First-principles data

WC predicts that B3P2Sb [P3m1, No. 156] (biaxial ε_∥ = -1.5%, (0001) plane) (remark: doubtful: the gap is so narrow that the bands may be crossed or inverted) has a theoretical E_gap of 0.06 eV.

vdW-DF2 gives GaB2N2P [I-4m2, No. 119] (fixed AlB2N2P cell) a theoretical E_gap of 1.37 eV.

DFT-r2SCAN gives SrCO3 (strontium carbonate) [R3m, No. 160] ([1-100] axis strained uniaxially by -1%) a static k value of 7.7. Experiment gives unstrained SrCO3 (Pnma) a static permittivity of 8.9.

DFT-r2SCAN gives In4P3As [P3m1] (+2.4% uniaxial strain along [0001], other dimensions held) an E_strained − E_unstrained of 5.997 meV per atom and a uniaxial normal stress (compression negative) of 2.976 GPa.

DFT-PBEsol predicts that K6OTe2 [Fm-3m, No. 225] has an electron effective mass m* of 0.27 mₑ.

DFT-PBEsol gives Y2SiS [P4/mmm, No. 123] a N(E) within ~0.2 eV of E_F of 0.204 states/eV per atom, a ⟨v_F⟩ of 5.735 10⁵ m/s, an isotropic shear modulus μ (Hill approximation) of 51.82 GPa, an aggregate Young's modulus Y (VRH) of 128.9 GPa, a c11 of 140.0 GPa and a c12 of 85.87 GPa.

DFT-HSE06 gives Ba4CaO5 [I4/m, No. 87] (remark: doubtful) an electron effective mass m* of 0.54 mₑ.

DFT-PBEsol predicts that Sr6S5Te [C2/m, No. 12] (remark: doubtful) has an electron effective mass m* of 0.40 mₑ.

r2SCAN+D3(BJ) gives Fr2BaSrF6 [Fm-3m, No. 225] (biaxial ε_∥ = +2%, (111) plane) a volume per atom of 24.0 Å³ per atom.

DFT-PBEsol predicts that CsK3Cl4 [Cmmm, No. 65] (biaxial ε_∥ = +4.5%, (010) plane) has a volume per atom of 35.8 Å³ per atom.

r2SCAN+D4 predicts that Li5NBr2 [Immm] (at 12 GPa) has a lowest optical-branch frequency at the BZ center (negative for an imaginary mode) of 106.6 1/cm, a relative permittivity ε_r (electronic contribution, averaged over directions) of 3.858 and a directionally averaged long-wavelength refractive index of 1.964.

HISS predicts that C54 RuAl2 ([010] axis strained uniaxially by +0.75%) has a theoretical E_gap of 0.76 eV. Experimentally, unstrained RuAl2 (Fddd) has a band gap of 0.3 eV (polycrystal, 95% dense, Arrhenius fit of resistivity above 500 K).

SevenNet-0 (machine-learned potential) gives pyrite-type magnesium dioxide (biaxial ε_∥ = -1.5%, (001) plane) an E_strained − E_unstrained of 2.832 meV per atom and an avg. in-plane stress (+ = tension) of -3.157 GPa.

MACE-MPA-0 (machine-learned potential) predicts that BiNbO4 (bismuth orthoniobate) [C2/c, No. 15] has an isotropic shear modulus μ (Hill approximation) of 46.31 GPa, an aggregate Young's modulus Y (VRH) of 124.0 GPa, a Poisson's ratio from the Hill-averaged bulk and shear moduli of 0.339, a polycrystalline P-wave velocity of 5.053 km s⁻¹, a transverse sound velocity v_t of the polycrystalline aggregate of 2.492 km s⁻¹ and a θ_D from the mean sound velocity of 349.1 K.

r2SCAN+rVV10+SOC gives GeF4 (tetrafluorogermane) [I-43m, No. 217] (under 6 GPa) a volume per atom of 12.0 Å³ per atom. As measured, GeF4 (I-43m) at ambient pressure has a volume of 16.50 Å³/atom (diffraction).

DFT-r2SCAN predicts that Ru2Cu2Zn3Cd [Fmmm] (+2% biaxial strain in the (001) plane, other dimensions held) (remark: without LO-TO splitting) has an ω_max(Γ) of 266 1/cm.

DFT (LDA) gives Al3N2P [I-4m2, No. 119] (remark: doubtful: the gap is so narrow that the bands may be crossed or inverted) a theoretical E_gap of 0.14 eV.

MN15-L predicts that Mg3BN3 (magnesium boronitride) [P4/mmm, No. 123] has an electron effective mass m* of 0.28 mₑ.

DD-PBE0 gives SrCaNBr [P6_3mc, No. 186] (fixed SrCaNI cell) a theoretical E_gap of 3.32 eV.

GAM gives BeMg3TeS3 [R3m, No. 160] a θ_D from the mean sound velocity of 354.4 K.

MACE-MPA-0 (machine-learned potential) gives CaBePH [P3m1, No. 156] a lowest optical-branch frequency at the BZ center (negative for an imaginary mode) of 199.8 1/cm.

PET-OMat-S (machine-learned potential) gives BeCN2 [I-4m2, No. 119] (biaxial ε_∥ = +3%, (001) plane) an E_strained − E_unstrained of 9.043 meV per atom and an avg. in-plane stress (+ = tension) of 4.750 GPa.

rSCAN gives Sc2CuZn3 [R-3m, No. 166] (remark: doubtful: it includes the strain energy of another functional's geometry) a ΔH_f of -0.37 eV/atom.

MACE-MPA-0 (machine-learned potential) predicts that Sr2ScAlO6 [Fm-3m, No. 225] has an isotropic shear modulus μ (Hill approximation) of 47.30 GPa, an aggregate Young's modulus Y (VRH) of 127.1 GPa, a c11 of 228.6 GPa, a c12 of 88.49 GPa, a c44 of 36.19 GPa and a Poisson's ratio from the Hill-averaged bulk and shear moduli of 0.343.

HSE12s predicts that Sr2RuAlO6 [Fm-3m, No. 225] (biaxial ε_∥ = +0.5%, (001) plane) (remark: not the ground state) has a largest atomic spin magnetic moment of 1.863 μB, an E_strained − E_unstrained of 0.617 meV per atom and an avg. in-plane stress (+ = tension) of 1.754 GPa.

optB86b-vdW predicts that La2PtNiN [P4/mmm, No. 123] has a volume per atom of 19.5 Å³ per atom.

MS2 gives TiGeO4 [I-4m2, No. 119] (remark: doubtful: it includes the strain energy of another functional's geometry) a ΔH_f of -2.38 eV/atom.

DD-r2SCANH gives SrCuAgGeS3Se [P1] a theoretical E_gap of 1.52 eV.

PET-OMat-S+D3(BJ) (machine-learned potential) gives Sr4Te3 [R-3m, No. 166] (under 1 GPa) a volume per atom of 38.4 Å³ per atom.

DFT-PBEsol gives Ti2TaSb [P4/mmm, No. 123] a c13 of 88.54 GPa, a c33 of 289.6 GPa, a c44 of 86.88 GPa, a direction-averaged Drude plasma frequency of 3.864 eV, an intraband plasma frequency ω_p (E ∥ ab) of 3.664 eV and a Drude plasma energy ħω_p along the c axis of 4.236 eV.

DFT-r2SCAN predicts that PbGe3Se2Te2 [Cm, No. 8] has a volume per atom of 27.8 Å³ per atom.

mBJ predicts that In2GaAlSb3As [P1, No. 1] (biaxial ε_∥ = +1%, (001) plane) has a theoretical direct band gap of 0.692 eV.